* ZrNbCSi [R3m, #160]: PBE theoretical density 6.136 g/cm^3, mean distance to the closest neighbouring atom 2.362 Å, length of lattice vector a 3.248 Å, c-axis length 19.93 Å, average distance from the Zr site to its 3 nearest neighbors 2.287 Å
* ZrPtS2Se2 [Pm, #6]: PBE+D3(BJ) theoretical density 6.727 g/cm^3, mean distance to the closest neighbouring atom 2.487 Å, length of lattice vector a 5.766 Å, b 3.665 Å, c-axis length 5.940 Å, lattice angle β of the conventional cell 90.86 °
* Mo2S3Se [P3m1]: PBE+D3(BJ) theoretical density 5.696 g/cm^3, mean distance to the closest neighbouring atom 2.422 Å, length of lattice vector a 3.179 Å, c-axis length 12.23 Å, average distance from the Mo site to its 6 nearest neighbors 2.432 Å
* ScGaO3 [R3c, #161]: PBE theoretical density 4.902 g/cm^3, mean distance to the closest neighbouring atom 1.980 Å, length of lattice vector a 5.229 Å, c-axis length 13.96 Å, average distance from the Sc site to its 6 nearest neighbors 2.133 Å
* Na2ZnO2 [Ibam, #72]: PBE theoretical density 3.448 g/cm^3, mean distance to the closest neighbouring atom 2.133 Å, length of lattice vector a 5.662 Å, b 8.965 Å, c-axis length 5.441 Å, average distance from the O site to its 2 nearest neighbors 2.027 Å
* TaNbSb2 [P1, #1], P1 order with 69% unlike pairs: PBEsol theoretical density 10.38 g/cm^3, mean distance to the closest neighbouring atom 2.771 Å, length of lattice vector a 6.597 Å, b 7.376 Å, c-axis length 8.275 Å
* ScNbO4 [P-4m2, #115]: PBEsol theoretical density 5.368 g/cm^3, mean distance to the closest neighbouring atom 2.004 Å, length of lattice vector a 3.480 Å, c-axis length 5.155 Å, average distance from the Sc site to its 4 nearest neighbors 2.041 Å
* berlinite AlPO4 [P3121]: PBE theoretical density 2.452 g/cm^3, mean distance to the closest neighbouring atom 1.574 Å, length of lattice vector a 5.061 Å, c-axis length 11.17 Å, average distance from the P site to its 4 nearest neighbors 1.539 Å; vs lab value: density = 2.618 g/cm³ (berlinite, calculated from X-ray cell), a = 4.927, c = 10.918 Å (α-quartz structure, 173 K, diffraction)
* Ru2Pd2Si3Ge [Pm]: PBE theoretical density 8.159 g/cm^3, mean distance to the closest neighbouring atom 2.437 Å, length of lattice vector a 5.664 Å, b 3.151 Å, c-axis length 6.520 Å, lattice angle β of the conventional cell 90.01 °
* In2Ga2AsP3 [R3m, #160]: PBE theoretical density 4.577 g/cm^3, mean distance to the closest neighbouring atom 2.464 Å, length of lattice vector a 4.091 Å, c-axis length 40.33 Å, average distance from the P site to its 4 nearest neighbors 2.482 Å
* SnGeC4 [P3m1, #156]: r²SCAN theoretical density 5.822 g/cm^3, mean distance to the closest neighbouring atom 1.808 Å, length of lattice vector a 3.186 Å, c-axis length 7.769 Å, average distance from the C site to its 4 nearest neighbors 1.917 Å
* Ti2GeSi [P4/mmm]: PBE theoretical density 5.344 g/cm^3, mean distance to the closest neighbouring atom 2.738 Å, length of lattice vector a 2.828 Å, c-axis length 7.632 Å, average distance from the Ti site to its 13 nearest neighbors 2.853 Å
* ThCu2Pb2 [P4/nmm]: r²SCAN theoretical density 11.56 g/cm^3, mean distance to the closest neighbouring atom 2.751 Å, length of lattice vector a 4.582 Å, c-axis length 10.58 Å, mean first-shell distance at the Pb site 2.660 Å
* ThCr2Si2-type BaPd2As2, started as I4/mmm: PBEsol theoretical density 8.056 g/cm^3, mean distance to the closest neighbouring atom 2.725 Å, length of lattice vector a 4.446 Å, c-axis length 10.43 Å, shortest distance between palladium and a neighbouring atom 2.550 Å; vs lab value: a = 4.489, c = 10.322 Å (ThCr2Si2-type tetragonal, single crystal, 300 K, powder X-ray diffraction)
* Rb2Pd3S4 [Fmmm, #69]: PBEsol theoretical density 4.709 g/cm^3, mean distance to the closest neighbouring atom 2.600 Å, length of lattice vector a 6.232 Å, b 10.54 Å, c-axis length 13.28 Å, average distance from the Pd site to its 4 nearest neighbors 2.342 Å
* BaSrHfTiO6 [Pmmm, #47]: PBEsol theoretical density 6.919 g/cm^3, mean distance to the closest neighbouring atom 2.156 Å, length of lattice vector a 4.052 Å, b 5.692 Å, c-axis length 5.695 Å, average distance from the Hf site to its 6 nearest neighbors 2.053 Å